DFT results

We ran AM05 on a (001)-oriented surface of Hf3C2N (I4/mmm, No. 139) (13.7 Å film) and found that its theoretical Eg is 0.0 eV.

When the (001) surface of MgO (Pm-3n) (6.6 Å film) is calculated with DFT (PBE), the theoretical Eg is 0.4 eV. When bulk MgO (Fm-3m) is measured, the band gap is 7.67 eV (ground-state structure, not zinc-blende).

We ran DFT (PBE) on a (11-20)-oriented surface of MgCdZnO3 (P3m1, No. 156) (6.7 Å film) and found that its theoretical Eg is 1.3 eV.

When a (100)-oriented surface of Li2CrF6 (P42/mnm, No. 136) (6.9 Å film) is calculated with DFT (PBEsol), the theoretical Eg is 0.0 eV.

We ran r2SCAN meta-GGA on Bi2Sb2STe4Se (Cm, No. 8) (remark: doubtful: the gap is so narrow that the bands may be crossed or inverted) and found that its theoretical Eg is 0.1 eV.

When Ga2TeSe (P63mc, No. 186) is calculated with HSE06@PBE, the theoretical Eg is 1.1 eV. Experiment gives GaTe0.5Se0.5 (alloy, monoclinic, C2/m) a band gap of 1.8 eV (nanostructure, photoluminescence).

We ran DFT (PBE) on V4Co4Sn3Si (P-43m, No. 215) and found that its theoretical Eg is 0.5 eV.

When Hg2In (I4/mmm) is calculated with LDA (VWN), the theoretical Eg is 0.0 eV.

We ran DFT (PBEsol) on a (100)-oriented surface of In4GaP5 (Imm2, No. 44) (4.1 Å film) and found that its theoretical Eg is 1.7 eV. As measured, bulk Ga0.2In0.8P (alloy, F-43m) has a band gap of 1.54 eV (single crystal, 300 K, direct, absorption).

We ran DFT-LDA on Pb2HfRuO6 (P4/mmm, No. 123) and found that its theoretical Eg is 0.0 eV.

When Al5In3P2As2Sb4 (Cm, No. 8) is calculated with PBE+D3, the theoretical Eg is 0.4 eV.

When Zn2ScGa3O8 (R-3m, No. 166) is calculated with HSEsol, the theoretical Eg is 4.0 eV.